ErFe2B2 (I4/mmm): theory against experiment

Lattice constant c
- calculated, DFT-PBEsol: 9.236 Å
- measured: 9.387 Å (ThCr2Si2 type, 298 K)

Volume
- calculated, DFT-PBEsol: 11.46 Å³/atom
- calculated, MACE-MPA-0 (machine-learned potential): 12.08 Å³/atom
- calculated, DFT-PBE: 11.96 Å³/atom
- calculated, DFT-r2SCAN: 11.34 Å³/atom
- measured: 11.60 Å³/atom (diffraction)

Lattice constant a
- calculated, DFT-PBEsol: 3.552 Å
- measured: 3.515 Å